Computed values

Ca$_2$MnO$_4$ (#55), (010) face, 4.6 Å film
functional: DFT-PBEsol
magnetic moment: 0.43 μB/atom

Sr$_3$Zn$_2$Sn$_4$ (#12)
functional: DFT (r2SCAN)
formation energy: -0.58 eV/atom

Mg$_2$TiSiN$_4$ (#31), neutral He interstitial, 32-atom cell
functional: hybrid DFT (HSE06)
calculated widest gap near the Fermi level: 3.994 eV
calculated gap between filled and empty levels: 3.994 eV

NbRu6Al5 (Immm)
functional: MACE-MPA-0 (machine-learned potential)
volume: 14.1 Å³/atom

YScPt$_4$Al$_2$ (#187), neutral vacant Pt site (next to 3 Al, 4 Pt, 3 Sc and 1 Y), 32-atom cell
functional: r2SCAN+SOC
density of states within about 0.4 eV of the Fermi level: 0.488 states/eV per atom

Ga$_6$PNAs$_3$Sb (#6)
functional: DFT (r2SCAN)
formation energy: -0.31 eV/atom

NbRhAl$_2$, film with its surfaces parallel to the (110) planes, about 8 Å thick (on the ordered crystal's own axes)
functional: DFT-PBEsol
lattice constant a: 4.142 Å
lattice constant b: 6.873 Å
mean distance to the nearest neighbour: 2.580 Å
height between the outermost atoms: 6.329 Å

CoPtNi2 (I4/mmm), Cu substituting for Co, 1 in 8
functional: r2SCAN+rVV10
density of states within about 0.4 eV of the Fermi level: 0.977 states/eV per atom
spin polarisation near the Fermi level: -70.93 %
net spin moment of the cell: 30.05 μB
largest spin moment on one atom: 2.095 μB

Sc6AlSn (P4/mmm), neutral Sn vacancy, 32-atom cell, from the pure elements
functional: hybrid DFT (HSE06)
remark: doubtful: it includes the strain energy of another functional's geometry
formation energy: 4.20 eV

LaLuRh5B4 (Fmm2, #42)
functional: HISS+SOC
remark: doubtful: it includes the strain energy of another functional's geometry
energy of mixing from La2Rh5B4 and Lu2Rh5B4 in the Fmmm structure: 14.89 meV/atom

CsNiI$_3$ (#194)
functional: DFT (r2SCAN)
remark: not the ground state
volume: 38.8 Å³/atom
expt.: volume = 36.41 Å³/atom (100 K, diffraction)

ZrPtGe (P63mc)
functional: SevenNet-0 (machine-learned potential)
lowest optical phonon at the zone centre (negative if imaginary): 61.05 cm⁻¹

Zn$_2$GeTe$_4$ (#121), (101) face, 5.3 Å film
functional: hybrid DFT (HSE06)
electron affinity: 3.70 eV

Lu$_3$TaO$_7$ (#20)
functional: DFT (r2SCAN)
calculated widest gap near the Fermi level: 3.817 eV
calculated gap between filled and empty levels: 3.817 eV

Y5Co2Pt (Fmmm), Ni substituting for Co, 1 in 8
functional: optB88-vdW
density of states within about 0.4 eV of the Fermi level: 0.955 states/eV per atom

KGaCr$_2$O$_8$ (#12), N at the O position (site 1 of 3), 1 in 24
functional: DFT (r2SCAN)
lattice constant a: 8.610 Å
lattice constant b: 5.446 Å
lattice constant c: 7.670 Å
mean distance from the doped site to its nearest neighbour: 1.673 Å
change in volume per atom: 1.007 %